DFT results

| compound | symmetry | theory | result | lab value |
|---|---|---|---|---|
| Zn4P6N12S | I-43m | fully quasi-harmonic phonons in HSE06 (with r²SCAN's k-mesh correction) | α_V/3 (300 K, full QHA, HSE06) 3.2 ppm/°C | - |
| CoYC2 | Amm2 | fully quasi-harmonic phonons in HSE06 (with r²SCAN's k-mesh correction) | α_V/3 (300 K, full QHA, HSE06) 7.4 ppm/°C | - |
| Sc2Si2O7 | P2_1/c | fully quasi-harmonic phonons in HSE06 (with r²SCAN's k-mesh correction) | α_V/3 (300 K, full QHA, HSE06) 3.7 ppm/°C | Sc2Si2O7 (C2/m): linear thermal expansion coefficient = 5.4 10⁻⁶/K (polycrystal, 295 to 1523 K, dilatometry up to 1250 °C) |
| PtGeO4 | P2/m | HSE06 hybrid DFT | α_V/3 (300 K, full QHA, HSE06) 3.4 ppm/°C; proportion of the positive thermal expansion contribution cancelled by negative-Grüneisen phonons at 300 K in HSE06 8 % | - |
| Nb3TiO6 | R-3 | fully quasi-harmonic phonons in HSE06 (with r²SCAN's k-mesh correction) | α_V/3 (300 K, full QHA, HSE06) 4.7 ppm/°C | - |
| GaSiPN4 | R3 | fully quasi-harmonic phonons in HSE06 (with r²SCAN's k-mesh correction) | α_V/3 (300 K, full QHA, HSE06) 1.5 ppm/°C | - |
| HfO2 | Pbca | fully quasi-harmonic phonons in HSE06 (with r²SCAN's k-mesh correction) | α_V/3 (300 K, full QHA, HSE06) 5.5 ppm/°C | HfO2 (monoclinic, P21/c): linear thermal expansion coefficient = 5.8 10⁻⁶/K (ceramic, mean up to the upper temperature) |
| LaPd3Se4 | Pm-3n | fully quasi-harmonic phonons in HSE06 (with r²SCAN's k-mesh correction) | α_V/3 (300 K, full QHA, HSE06) 8.7 ppm/°C | - |